Simulation summary

AlCo<sub>2</sub>Mo (space group P4/mmm, no. 123) was studied in PET-OMat-S (machine-learned potential), where its bulk modulus K equals 207 GPa.
Within SevenNet-l3i5 (machine-learned potential), Sc<sub>6</sub>N<sub>5</sub> (space group C2/m, no. 12) is found to have a bulk modulus K of 162 GPa.
Within HSE03, BaPd3Ga4 (space group P4/mmm) is found to have a bulk modulus K of 69 GPa.
Zn<sub>2</sub>Sn<sub>2</sub>PBi<sub>2</sub>Sb (space group P1, no. 1) was studied in PET-OMAD-S (machine-learned potential), where its bulk modulus K equals 46 GPa.
CaSnN2 (space group R-3m) was studied in DFT (r2SCAN), where its bulk modulus K equals 158 GPa.
Ta5NbMo6 (space group Immm) was studied in PET-OMat-S (machine-learned potential), where its bulk modulus K equals 220 GPa.
ZnCd<sub>4</sub>S<sub>4</sub>Se (space group R3m, no. 160) was studied in Stillinger-Weber (force field), where its bulk modulus K equals 64 GPa.
Cs2BaHg2S4 (space group C2/m) was studied in PET-OMAD-S (machine-learned potential), where its bulk modulus K equals 21 GPa.
Ni<sub>3</sub>V (space group P6<sub>3</sub>/mmc, no. 194) was studied in HSEsol, where its bulk modulus K equals 260 GPa.
GaMoO<sub>4</sub> (space group I4<sub>1</sub>md, no. 109) was studied in MACE-MPA-0 (machine-learned potential), where its bulk modulus K equals 183 GPa.
Within DFT (PBEsol), BiAg<sub>5</sub>Pd<sub>6</sub> (space group Cmmm, no. 65) is found to have a bulk modulus K of 149 GPa.
Within PET-MAD-S 1.6 (machine-learned potential), Au<sub>5</sub>Ta (space group C2/m, no. 12) is found to have a bulk modulus K of 127 GPa.
Li<sub>3</sub>NaH<sub>12</sub>Si<sub>8</sub>O<sub>24</sub> (space group P1, no. 1) was studied in DFT (PBEsol) (remark: doubtful: the cell isn't fully relaxed), where its bulk modulus K equals 38 GPa.
Within DFT (PBEsol), AlRbS<sub>2</sub> (space group C2/c, no. 15) is found to have a bulk modulus K of 17 GPa.
Within SevenNet-0 (machine-learned potential), Pt4Ni5 (space group I4/mmm) is found to have a bulk modulus K of 223 GPa.
Within SevenNet-l3i5+D3(BJ) (machine-learned potential), Sc<sub>4</sub>YGd<sub>3</sub>O<sub>12</sub> (space group Pm, no. 6) is found to have a bulk modulus K of 164 GPa.
Ta<sub>2</sub>SrO<sub>6</sub> (space group C2/m, no. 12) was studied in MACE-MPA-0 (machine-learned potential), where its bulk modulus K equals 94 GPa.
Mo<sub>4</sub>Sc<sub>3</sub> (space group I4/mmm, no. 139) was studied in MACE-MPA-0 (machine-learned potential), where its bulk modulus K equals 112 GPa.
In2PSb (space group I-42d) was studied in PET-OMat-S (machine-learned potential), where its bulk modulus K equals 46 GPa.
Zn<sub>3</sub>AuCa (space group Cmcm, no. 63) was studied in SevenNet-0 (machine-learned potential), where its bulk modulus K equals 59 GPa.
Sc<sub>4</sub>BBi<sub>2</sub> (space group I4/mmm, no. 139) was studied in SevenNet-l3i5 (machine-learned potential), where its bulk modulus K equals 61 GPa.
Within DFT (r2SCAN), Ga<sub>3</sub>V<sub>4</sub>Ta<sub>4</sub>Ge (space group P2/m, no. 10) is found to have a bulk modulus K of 196 GPa.
Within PET-OMat-S (machine-learned potential), GaIr<sub>2</sub>YSi (space group P4/nmm, no. 129) is found to have a bulk modulus K of 159 GPa.
Within DFT (PBEsol), AlNb (space group P4/nmm, no. 129) is found to have a bulk modulus K of 133 GPa.
In experiments on TiSnO3 (R-3), the bulk modulus is 23 GPa (synchrotron powder diffraction in a diamond anvil cell to 19 GPa). tetragonal TiSnO<sub>3</sub> was studied in DFT (r2SCAN), where its bulk modulus K equals 77 GPa.
Within EAM (force field), Co2Pd2Ni3 (space group R3m) is found to have a bulk modulus K of 162 GPa.
TiSbSe<sub>4</sub> (space group C2/m, no. 12) was studied in rVV10, where its bulk modulus K equals 38 GPa.
Y3Pt2Cd4 (space group C2/m) was studied in PET-OMAD-S (machine-learned potential), where its bulk modulus K equals 75 GPa.
CuSc<sub>3</sub>Mg<sub>2</sub> (space group P4/mmm, no. 123) was studied in DFT (PBEsol), where its bulk modulus K equals 58 GPa.
Tl<sub>2</sub>Co<sub>3</sub>O<sub>8</sub> (space group C2/m, no. 12) was studied in DFT (r2SCAN), where its bulk modulus K equals 174 GPa.
Within MACE-MPA-0 (machine-learned potential), CuInSn (space group P4/nmm) is found to have a bulk modulus K of 56 GPa.
Ag<sub>6</sub>Au<sub>2</sub>Sb (space group Immm, no. 71) was studied in PET-MAD-S 1.6 (machine-learned potential), where its bulk modulus K equals 92 GPa.